DFT results

| Formula | Space group | System | Method | Remark | Result | expt. |
|---|---|---|---|---|---|---|
| monoclinic PdNi2PtGe2Si2 | Pm | - | GGA-PBEsol | - | mean distance between the palladium site and the 10 closest atoms 2.661 Å | - |
| P2Se3 | R-3m | - | PET-OMat-S+D3(BJ) (machine-learned potential) | - | K0 37 GPa | - |
| Sn2TeS | P4/mmm | - | r²SCAN | - | atomic volume 28.7 A^3/atom | - |
| Nb5C2N3 | R-3m | - | GGA-PBE | - | softest optical mode frequency at q = 0 (negative if unstable) 90.15 cm⁻¹ | - |
| InAl2P2As | P3m1 | - | DFT-LDA | - | me* 0.34 m_e | - |
| CsCl | Pm-3m | -1.5% biaxial strain in the (110) plane | DFT-LDA | - | atomic volume 30.8 A^3/atom | unstrained CsCl (Pm-3m): volume = 34.84 Å³/atom (diffraction) |
| delta-Al3Pd2 | - | - | r²SCAN | - | volumetric mass density 6.141 g/cm^3; mean nearest-neighbour distance 2.534 Å; a 4.210 Å; unit cell dimension c 5.175 Å; mean distance between the palladium site and the 11 closest atoms 2.687 Å | density = 6.132 g/cm³ (X-ray), a = 4.216, c = 5.166 Å (hexagonal, X-ray diffraction) |
| monoclinic ordered MoS0.25Se1.75 | Pm | under biaxial strain of +1.5% in the (001) plane | GFN1-xTB (tight binding) | doubtful: it relaxed to a cell whose proportions differ from the given one's by over 8% | me* 0.95 m_e | - |
| rhombohedral ordered LiTa0.5Nb0.5O3 | R3 | -1.5% uniaxial deformation along [0001] | PET-MAD-S 1.6 (machine-learned potential) | - | atomic volume 10.4 A^3/atom | - |
| CdMgS2 | R3m | +1.5% biaxial strain in the (0001) plane | GGA-PBE | - | a 4.177 Å; unit cell dimension c 19.87 Å; volumetric mass density 3.333 g/cm^3; mean nearest-neighbour distance 2.503 Å; minimum first-shell distance around Cd 2.567 Å; largest Cd–ligand distance in the first coordination shell 2.573 Å | - |
| LiCuBr2 | - | sheet, +1% uniaxial strain in its plane, at right angles to a shortest lattice vector | HSE06+D3(BJ) | doubtful: the reference from which the result counts may be unsound | ionization potential (IP) 6.75 eV | - |
| rhombohedral CoPdOSe | R3m | -0.75% uniaxial deformation along [0001] | WC | - | near-Fermi-level density of states (DOS, window half-width ≈ 0.2 eV) 0.622 states/eV per atom; Fermi velocity averaged over the Fermi surface 2.145 10⁵ m/s | - |
| hexagonal CdTe | P63mc | - | GW (G0W0 from PBE) | - | calculated minimum vertical band gap 1.491 eV | CdTe (wurtzite, P63mc): band gap = 1.53 eV (nanostructure, micro-photoluminescence) |
| rhombohedral ordered In0.5Ga0.5As0.75Sb0.25 | R3m | +1.5% uniaxial deformation along [0001] | B3LYP | - | calculated band gap 0.00 eV | - |
| Zr3WGe3Si5 | P2 | +6.75% shear strain between [010] and [100] | GGA-PBE | - | near-Fermi-level density of states (DOS, window half-width ≈ 0.4 eV) 0.292 states/eV per atom; ΔE vs. the undeformed cell 22.35 meV/atom; shearing stress 6.550 GPa | - |
| orthorhombic V3NiO6F2 | Amm2 | - | PBE+U | - | a 12.27 Å; b 6.257 Å; unit cell dimension c 6.794 Å | - |